DFT results

Q: What does mBJ give for B1 LiCl (P = 12 GPa)?
A: The conduction-band effective mass is 0.46 mₑ.

Q: What does MACE-MPA-0 (machine-learned potential) give for a 2D slab of AsSbSeTe2?
A: The minimum optical phonon frequency ω_min at the Γ point (imaginary modes negative) is 38.27 cm-1.

Q: What does PBE give for anti-Ruddlesden-Popper Sr4P2O (I4/mmm) (biaxial ε∥ = +4.5%, (001) plane)?
A: The hole effective mass (harmonic mean over directions) is 0.480 mₑ and the mean biaxial stress (tension positive) is 4.043 GPa.

Task: estimate the PBEsol result for trigonal cadmium mercury sulfide (CdHgS2) (P3m1) (biaxial ε∥ = +0.8%, (10-10) plane).
Answer: mean atomic volume 25.3 A^3/atom

Task: estimate the GFN1-xTB (tight binding) result for 4H-SiC (biaxial ε∥ = +3%, (0001) plane).
Answer: E_strain 29.45 meV per atom and mean biaxial stress (tension positive) 13.23 GPa

Task: estimate the PW91 result for orthorhombic SnGeO4 (Cmmm) (ε_[010] = +1.5%, uniaxial).
Answer: calculated band gap 0.57 eV

Task: estimate the PBEsol result for tetragonal intermetallic TiAlCu2 (P4mm).
Answer: ρ 6.243 g/cm3, average nearest-neighbour interatomic distance 2.529 angstrom, unit-cell parameter a 2.893 angstrom, lattice constant c 6.419 angstrom and Al-site bond length averaged over the 10 nearest neighbours 2.701 angstrom

Task: estimate the PBE result for tetragonal intermetallic Cr3CoPdNi (P4mm) (remark: doubtful).
Answer: mean atomic volume 12.6 A^3/atom

Q: What does RPBE give for rhombohedral scandium nickel iron oxide (Sc2NiFeO6) (R3) (remark: doubtful: it includes the strain energy of another functional's geometry)?
A: The heat of formation is -2.17 eV/atom.

Task: estimate the LAK result for PrFe2GaP (I4mm) (remark: doubtful).
Answer: density of states N(E) averaged over approximately EF ± 0.2 eV 0.632 states/eV per atom

Q: What does PBEsol give for cubic intermetallic YBi (Fm-3m) (at the lattice parameters of YSb)?
A: The average nearest-neighbour interatomic distance is 3.058 angstrom and the Bi-site bond length averaged over the 6 nearest neighbours is 3.058 angstrom.

Task: estimate the PBE result for cerussite (PbCO3) (Pnma) (biaxial ε∥ = -1%, (001) plane).
Answer: unit-cell parameter a 6.220 angstrom, length of lattice vector b 5.184 angstrom, lattice constant c 8.664 angstrom, ρ 6.353 g/cm3, average nearest-neighbour interatomic distance 1.566 angstrom and shortest Pb–neighbor distance in the first coordination shell 2.625 angstrom
In the lab, PbCO3 (Pnma) shows a = 6.141, b = 5.179, c = 8.492 Å (diffraction, on the paper's own axes). In the lab, unstrained PbCO3 (cerussite, Pnma) shows a density of 6.55 g/cm³ (from specific gravity).

Task: estimate the WC result for trigonal gold copper chloride (AuCuCl2) (P3m1).
Answer: calculated min. direct gap 0.311 eV

Task: estimate the PET-OMat-S (machine-learned potential) result for moganite (SiO2) (C2/c) (+1% uniaxial strain along [001]).
Answer: E_strain 0.349 meV per atom and uniaxial stress (+ tensile, − compressive) 0.833 GPa

Q: What does PBE give for rhombohedral LiSbO2 (R-3m)?
A: The unit-cell parameter a is 3.378 angstrom, the lattice constant c is 15.76 angstrom, the ρ is 5.140 g/cm3 and the average nearest-neighbour interatomic distance is 2.343 angstrom.

Q: What does GFN1-xTB (tight binding) give for rutile-type RuO2?
A: The elastic constant C44 is 72.99 GPa and the Voigt-Reuss-Hill Poisson ratio ν_VRH is 0.322.

Task: estimate the PBE+D3(BJ) result for trigonal hafnium telluride (HfTe2) (P-3m1).
Answer: ρ 8.408 g/cm3, average nearest-neighbour interatomic distance 2.870 angstrom, unit-cell parameter a 3.883 angstrom, lattice constant c 6.559 angstrom and Hf-site bond length averaged over the 6 nearest neighbours 2.870 angstrom
Measurements on HfTe2 (P-3m1) find a = 3.951, c = 6.659 Å (CdI2 type).

Q: What does PBE+D3 give for monoclinic SnGeS2Te2 (Pm) (remark: doubtful: this method may have relaxed the cell to another structure than the given one)?
A: The density of states N(E) averaged over approximately EF ± 0.2 eV is 0.252 states/eV per atom.

Task: estimate the PBEsol result for trigonal Ga6P5As (P3m1) (remark: doubtful).
Answer: direction-averaged optical dielectric constant 11.07

Q: What does PBEsol give for Nb3WO8 (P2/m)?
A: The unit-cell parameter a is 4.942 angstrom, the length of lattice vector b is 2.817 angstrom, the lattice constant c is 9.900 angstrom, the ρ is 7.117 g/cm3, the average nearest-neighbour interatomic distance is 1.994 angstrom and the lattice angle β of the conventional cell is 90.23 deg.

Task: estimate the LAK result for IrOTe (P3m1) (remark: doubtful: it includes the strain energy of another functional's geometry).
Answer: heat of formation -0.10 eV/atom

Q: What does PET-OMAD-S (machine-learned potential) give for orthorhombic indium gallium antimonide (In4GaSb5) (Imm2)?
A: The compression modulus is 41 GPa.

Q: What does PBEsol give for a sheet of MoO3 (+0.75% biaxial strain in its plane)?
A: The calculated min. direct gap is 2.642 eV.

Task: estimate the r2SCAN result for orthorhombic hafnium niobium nitride (HfNb7N8) (Cmmm).
Answer: ρ 8.994 g/cm3, average nearest-neighbour interatomic distance 2.181 angstrom, unit-cell parameter a 6.249 angstrom, length of lattice vector b 17.83 angstrom, lattice constant c 3.119 angstrom and Hf-site bond length averaged over the 6 nearest neighbours 2.172 angstrom